{"formula": "orthorhombic Li2Co2S3O12", "sg": "Pbcn", "xc": "r2SCAN+U", "net magnetization [μ_B/atom]": 0.00}
{"formula": "trigonal GaFeNiZnO5", "sg": "P3m1", "xc": "r2SCAN+U", "spin-spiral energy gain over the lowest collinear state [meV per magnetic atom]": 9.3, "spin-spiral rotation angle per unit length [° per nm]": 764, "spin-spiral period length 2π/q [Å]": 5, "spin-spiral turn angle between the closest neighbors that turn, measured from collinear alignment [degrees]": 60}
{"formula": "Mo19O49", "sg": "P1", "xc": "r2SCAN+U", "density [g/cm3]": 3.46}
{"formula": "monoclinic IrPdLa2O6", "sg": "P21/m", "xc": "r²SCAN", "net magnetization [μ_B/atom]": 0.00}
{"formula": "Nb3Co5B2", "sg": "P4/mbm", "xc": "r²SCAN", "remark": "the magnetic order is undecided", "largest atom-resolved magnetic moment [μB]": 1.21, "magnetisation μ0M [T]": 0.60, "spin polarization ratio at the Fermi energy (absolute value) [%]": 77, "magnetic energy difference ΔE = E_other − EFM (lowest-energy other order) [meV per magnetic atom]": 1}
{"formula": "rhombohedral Bi2CaTeSe3", "sg": "R-3m", "xc": "r²SCAN", "density [g/cm3]": 6.37, "decomposition energy (negative if stable) [meV atom⁻¹]": 12, "E_coh [eV/atom]": 3.28}
{"formula": "rhombohedral AlSi3N5", "sg": "R3m", "xc": "r²SCAN", "heat of formation [eV/atom]": -1.19}
{"formula": "rhombohedral Ir2ZrBa4O12", "sg": "R-3m", "xc": "HSE", "theoretical band gap [eV]": 1.99}
{"formula": "cubic zirconium(IV) oxide", "sg": "Fm-3m", "xc": "r²SCAN", "V/N [Å³ per atom]": 11.0, "measured": "volume = 10.99 Å³/atom (diffraction)"}
{"formula": "rhombohedral Ti2Sr2AsF5", "sg": "R-3m", "xc": "r2SCAN+U", "largest atom-resolved magnetic moment [μB]": 0.95, "magnetisation μ0M [T]": 0.00, "magnetic energy difference ΔE = E_other − EFM (lowest-energy other order) [meV per magnetic atom]": -210}
{"formula": "rhombohedral NbScMg2O6", "sg": "R3", "xc": "r²SCAN", "G-modulus [GPa]": 82, "E [GPa]": 210}
{"formula": "orthorhombic Ni2MoSi2", "sg": "Cmc21", "xc": "r²SCAN", "heat of formation [eV/atom]": -0.34}
{"formula": "monoclinic MoB2O6", "sg": "Cm", "xc": "r²SCAN", "heat of formation [eV/atom]": -2.29}
{"formula": "rhombohedral RuMn3Si", "sg": "R3m", "xc": "r²SCAN", "largest atom-resolved magnetic moment [μB]": 3.52, "magnetisation μ0M [T]": 0.00, "spin polarization ratio at the Fermi energy (absolute value) [%]": 0.00}
{"formula": "rhombohedral aluminium monoxycarbide (Al2CO)", "sg": "R-3m", "xc": "r²SCAN", "net magnetization [μ_B/atom]": 0.00}
{"formula": "monoclinic BiSrNaSe3", "sg": "C2/m", "xc": "r²SCAN", "net magnetization [μ_B/atom]": 0.00}
{"formula": "monoclinic Au5Ge3F", "sg": "P21/m", "xc": "r²SCAN", "theoretical band gap [eV]": 0.00}
{"formula": "orthorhombic MoGaNiO4", "sg": "Imma", "xc": "r2SCAN+U", "V/N [Å³ per atom]": 10.9}
{"formula": "ZrRu2O6", "sg": "P63/mcm", "xc": "r²SCAN", "net magnetization [μ_B/atom]": 0.00}
{"formula": "orthorhombic NbHfLaO5", "sg": "Pbam", "xc": "r²SCAN", "heat of formation [eV/atom]": -3.33}
{"formula": "cubic FeCsO2", "sg": "P213", "xc": "r2SCAN+U", "density [g/cm3]": 4.84, "decomposition energy (negative if stable) [meV atom⁻¹]": -106}
{"formula": "tetragonal GaMn2Mg", "sg": "I4/mmm", "xc": "r²SCAN", "compression modulus [GPa]": 70}
{"formula": "monoclinic Sn2Ge(110) surface", "sg": "C2/m", "xc": "r²SCAN", "electron work function [eV]": 4.34}
{"formula": "monoclinic Cu2OF2", "sg": "C2/c", "xc": "r2SCAN+rVV10", "V/N [Å³ per atom]": 10.9}
{"formula": "orthorhombic GaIn4Fe6MnO18", "sg": "Pnnm", "xc": "r2SCAN+U+rVV10", "G-modulus [GPa]": 73, "E [GPa]": 195}
{"formula": "tetragonal UCr2O6", "sg": "P42/mnm", "xc": "r2SCAN+U", "net magnetization [μ_B/atom]": 0.67}
{"formula": "orthorhombic Os2Si", "sg": "Pbam", "xc": "r²SCAN", "density [g/cm3]": 16.98, "E_coh [eV/atom]": 7.17, "Fermi-level density of states [per eV per atom]": 0.393}
{"formula": "hexagonal Ga3CoO6", "sg": "P-6m2", "xc": "HSE", "theoretical band gap [eV]": 2.52}
{"formula": "orthorhombic cesium strontium iodide (CsSrI3)", "sg": "Pnma", "xc": "r²SCAN", "density [g/cm3]": 4.15, "E_coh [eV/atom]": 3.17, "measured": "CsSrI3 (Cmcm): density = 4.25 g/cm³ (single crystal, Eu-doped)"}
{"formula": "monoclinic titanium triselenide (TiSe3)", "sg": "P21/m", "xc": "r2SCAN+rVV10", "density [g/cm3]": 5.44, "decomposition energy (negative if stable) [meV atom⁻¹]": 11, "E_coh [eV/atom]": 4.22}
{"formula": "orthorhombic WZrMgN4", "sg": "Pnma", "case": "spin-unpolarized", "xc": "r²SCAN", "heat of formation [eV/atom]": -0.99}
{"formula": "rhombohedral TiCr3FeTe6", "sg": "R3", "xc": "r²SCAN", "heat of formation [eV/atom]": -0.43}